Simulation summary

Formula; Symmetry; Case; Theory; Atomic volume [Å³/atom]; experiment
InGeP; P3m1; (0001) in-plane biaxial strain of +1.5%; r2SCAN+D3(BJ); 25.1; -
Ti2Se3Te; P3m1; -; r2SCAN+rVV10; 23.9; -
ZnWO4; C2; -; PET-OMAD-S (machine-learned potential); 11.4; ZnWO4 (P2/c): volume 11.03 Å³/atom (diffraction)
Ba2Al2O5; P4/mmm; -; r2SCAN meta-GGA; 13.3; -